Simulation summary

Sr2AgCd (Amm2, no. 38)
functional: r2SCAN
atomic volume: 33.7 Å3/atom

CrNi12Zn3 (P4/mmm)
functional: r2SCAN
atomic volume: 11.0 Å3/atom

BaSr3Ag4 (Pm, no. 6)
functional: r2SCAN
atomic volume: 32.7 Å3/atom

HfZrCuSi4 (Cmcm, no. 63)
functional: r2SCAN
atomic volume: 15.7 Å3/atom

CaCo2B6 (Immm)
functional: r2SCAN
atomic volume: 8.8 Å3/atom

CoF2 (P42/mnm)
functional: r2SCAN+U
atomic volume: 11.7 Å3/atom
experimental value: volume 11.69 Å³/atom (diffraction)

titanium tritelluride (P21/m, no. 11)
functional: r2SCAN+rVV10
atomic volume: 27.2 Å3/atom

Pd3Sn2P (Cmc21, no. 36)
functional: r2SCAN
atomic volume: 18.2 Å3/atom